Computed values

Calculations on gamma-Ge3N4 (Fd-3m, no. 227) (-2% strain applied along the [001] axis) with PET-OMAD-S (machine-learned potential) yield a volume of 10 Å³ per atom.
With DFT (r2SCAN), we obtain for CsKRbLaI6 (R3) a volume of 55 Å³ per atom.
With Stillinger-Weber (force field), we obtain for trigonal Hg3SSe2 (P3m1, no. 156) (P = 8 GPa) a volume of 24 Å³ per atom.
With PET-OMat-S (machine-learned potential), we obtain for Mg4ZnS3Se2 (R3m) (-1% biaxial strain in the (0001) plane) a volume of 24 Å³ per atom.
Calculations on BaNi2Si (R-3m) with hybrid DFT (HSE06) yield a volume of 20 Å³ per atom.
With PET-OMat-S (machine-learned potential), we obtain for orthorhombic Y2AlSi3 (Imm2, no. 44) a volume of 20 Å³ per atom.
With WC, we obtain for tetragonal CsNa2BN2 (I4/mmm, no. 139) a volume of 16 Å³ per atom.
With DFT (PBEsol), we obtain for orthorhombic Nb2Se5 (Fdd2, no. 43) (remark: doubtful) a volume of 29 Å³ per atom.
Calculations on monoclinic MoTlOCl4 (C2, no. 5) (+1.5% equibiaxial strain in (100)) with rVV10 yield a volume of 24 Å³ per atom.
With DFT (r2SCAN), we obtain for trigonal In2Al4P3As3 (P3m1, no. 156) (-1% equibiaxial strain in (0001)) a volume of 23 Å³ per atom.
Calculations on tetragonal MgC2 (P42/mnm, no. 136) (+1% equibiaxial strain in (001)) with PET-OMat-S (machine-learned potential) yield a volume of 13 Å³ per atom.
Calculations on half-Heusler TiIrSb (F-43m, no. 216) (+2.4% strain applied along the [110] axis) with DFT (r2SCAN) yield a volume of 19 Å³ per atom.
In the lab, SiO2 (C2221) at ambient pressure shows a volume of 15.08 Å³/atom (diffraction). Calculations on SiO2 (C2221) (at 4 GPa) with non-SCC DFTB (tight binding) yield a volume of 12 Å³ per atom.
With DFT (r2SCAN), we obtain for rhombohedral SrCdO2 (R-3m, no. 166) a volume of 15 Å³ per atom.
Calculations on orthorhombic Mg2ZnGa5 (Cmmm, no. 65) with PET-MAD-S 1.6 (machine-learned potential) yield a volume of 18 Å³ per atom.
With DFT (LDA), we obtain for cubic MnNiPtAl (F-43m, no. 216) a volume of 13 Å³ per atom.
When SiS2 (I-42d) is measured, the volume is 21.34 Å³/atom (diffraction). Calculations on HP1-SiS2 with r2SCAN+D3(BJ) yield a volume of 23 Å³ per atom.
Calculations on orthorhombic TiTaWMo (Cmm2, no. 35) with SG4 yield a volume of 16 Å³ per atom.
With DFT (PBEsol), we obtain for BaCaBeSb2 (Cmc21) (-0.8% biaxial strain in the (100) plane) a volume of 29 Å³ per atom.
With DFT (r2SCAN), we obtain for triclinic ordered Sn0.75Ge0.25S2 (P1, no. 1) a volume of 28 Å³ per atom.
Calculations on orthorhombic ordered Sc2Mo0.5W0.5N4 (F222, no. 22) with DFT (r2SCAN) yield a volume of 13 Å³ per atom.
In the lab, Zr2Ga (I4/mcm) shows a volume of 20.39 Å³/atom (diffraction). With DFT (PBEsol), we obtain for hexagonal Zr2Ga (P63/mmc, no. 194) a volume of 19 Å³ per atom.
Calculations on monoclinic LaLu2F3At6 (Cm, no. 8) with rVV10 yield a volume of 31 Å³ per atom.
With DFT (r2SCAN), we obtain for delafossite YCuO2 (R-3m, no. 166) a volume of 15 Å³ per atom.